DFT results

Q: What does DFT (PBEsol) give for rhombohedral CsBa2TlI6 (space group No. 146) (remark: without LO-TO splitting)?
A: The highest zone-center phonon frequency is 103 cm⁻¹.

Q: What does DFT (PBEsol) give for monoclinic YAgS2 (space group No. 5) (remark: without LO-TO splitting)?
A: The highest zone-center phonon frequency is 287 cm⁻¹.

Task: estimate the MACE-MPA-0 (machine-learned potential) result for CuAl6Si2 (space group P-62m).
Answer: lowest optical phonon at the zone centre (negative if imaginary) 96.68 cm⁻¹

Q: What does DFT (r2SCAN) give for scheelite calcium tungsten oxide (+2% [001] uniaxial strain)?
A: The mean transverse strain is -0.419 %.

Q: What does MACE-MPA-0 (machine-learned potential) give for monoclinic nickel(II) tungstate (+1.5% biaxial strain in (010), no Poisson relaxation) (remark: not the ground state; without LO-TO splitting)?
A: The highest zone-center phonon frequency is 815 cm⁻¹.
In the lab, unstrained NiWO4 (wolframite, monoclinic, P2/c) shows a highest zone-centre phonon of 891 cm⁻¹ (powder, Raman).

Q: What does AM05 give for sulvanite-type Cu3VTe4 (space group P-43m)?
A: The formation energy is -0.1 eV per atom.

Task: estimate the DFT (r2SCAN) result for orthorhombic InGa2P3 (space group No. 36) ((100)-plane biaxial strain: +1.2%).
Answer: volume 22 Å³ per atom

Q: What does DFT (r2SCAN) give for tetragonal FrLiHgSe2 (space group No. 119) (remark: doubtful)?
A: The mean electronic relative permittivity is 5.849 and the long-wavelength refractive index (mean over directions) is 2.418.

Task: estimate the r²SCAN+rVV10 result for rhombohedral NaNCO (space group No. 160) (P = 10 GPa).
Answer: mean electron effective mass 0.59 electron masses

Task: estimate the DFT (PBEsol) result for Ca2Ag8ZnHg (space group P-6m2).
Answer: theoretical band gap 0.0 eV

Q: What does optB88-vdW give for trigonal Ag2RhO2F (space group No. 164)?
A: The volume is 13 Å³ per atom.

Task: estimate the DFT (PBEsol) result for orthorhombic CsPSSe2 (space group No. 71) (remark: doubtful).
Answer: mean electronic relative permittivity 4.697 and long-wavelength refractive index (mean over directions) 2.167

Q: What does HSE12 give for rhombohedral Ca4N2HI (space group No. 166)?
A: The theoretical smallest direct gap is 3.588 eV.

Q: What does PET-OMat-S (machine-learned potential) give for rhombohedral InAl4P2Sb3 (space group No. 160) (P = 4 GPa)?
A: The volume is 26 Å³ per atom.

Q: What does hybrid DFT (HSE06) give for tetragonal Ti3MoCuNi (space group No. 139) ((110)-plane biaxial strain: +1%)?
A: The volume is 15 Å³ per atom.

Q: What does DFT (PBEsol) give for monoclinic GaIn4BAs6 (space group No. 8)?
A: The transverse speed of sound in a polycrystal is 2.262 km/s and the elastic Debye temperature is 259.1 K.

Q: What does DFT (PBEsol) give for cubic Ba2HfMnO6 (space group No. 225) (remark: not the ground state; without LO-TO splitting)?
A: The highest zone-center phonon frequency is 756 cm⁻¹.

Q: What does TPSS give for Ba2Mg3Ag (space group R-3m)?
A: The density of states within about 0.2 eV of the Fermi level is 0.956 states/eV per atom.

Task: estimate the OFR2 result for monoclinic MoTeS4 (space group No. 10) ((100)-plane biaxial strain: +2%).
Answer: net magnetic moment 0.3 μB per atom

Task: estimate the DFT (PBEsol) result for orthorhombic KCuS (space group No. 63).
Answer: lowest optical phonon at the zone centre (negative if imaginary) 62.46 cm⁻¹, mean lattice thermal conductivity at 300 K 4.811 W/(m K), lattice thermal conductivity across the c axis at 300 K 6.111 W/(m K), lattice thermal conductivity along the c axis at 300 K 2.210 W/(m K) and mean lattice thermal conductivity at 300 K with a single isotope of each element 4.950 W/(m K)

Task: estimate the PBEsol+SOC result for TaCo2Ga (space group Fm-3m) (-3.6% biaxial strain in the (001) plane).
Answer: net magnetic moment 0.3 μB per atom

Q: What does HSE03 give for orthorhombic YB (space group No. 63)?
A: The volume is 18 Å³ per atom.

Q: What does DFT (LDA) give for orthorhombic Ag2HgSnS2Se2 (space group No. 42)?
A: The lowest optical phonon at the zone centre (negative if imaginary) is 19.04 cm⁻¹.

Task: estimate the r²SCAN+rVV10 result for orthorhombic Li2Pd3O4 (space group No. 71).
Answer: hole mass (harmonic mean over directions) 0.640 m_e

Task: estimate the DFT (LDA) result for trigonal TiRe3S6Te2 (space group No. 156).
Answer: density of states within about 0.4 eV of the Fermi level 0.661 states/eV per atom and largest spin moment on one atom 0.000 μB

Q: What does hybrid DFT (HSE06) give for monoclinic Zr3NbPd8 (space group No. 12)?
A: The density of states within about 0.4 eV of the Fermi level is 0.383 states/eV per atom.

Q: What does AM05 give for orthorhombic Co4GaAl2Sn (space group No. 47)?
A: The net magnetic moment is 0.2 μB per atom.

Q: What does DFT (PBEsol) give for hexagonal Sc3AlO (space group No. 194)?
A: The volume is 17 Å³ per atom.

Q: What does DFT (r2SCAN) give for Mo4GeSn3 (space group P-43m)?
A: The formation energy is 1.4 eV per atom.

Q: What does EAM (force field) give for Ta5Pt2 (space group I4/mmm) (remark: doubtful: it relaxed to a cell whose proportions differ from the given one's by over 8%)?
A: The volume is 18 Å³ per atom.

Task: estimate the PET-OMAD-S (machine-learned potential) result for BaSr5S2Se4 (space group C2/m).
Answer: transverse speed of sound in a polycrystal 2.467 km/s and elastic Debye temperature 263.6 K

Task: estimate the DFT (PBEsol) result for rhombohedral KZn2BO3Cl2 (space group No. 155) ((0001)-plane biaxial strain: +1.5%) (remark: without LO-TO splitting).
Answer: highest zone-center phonon frequency 1230 cm⁻¹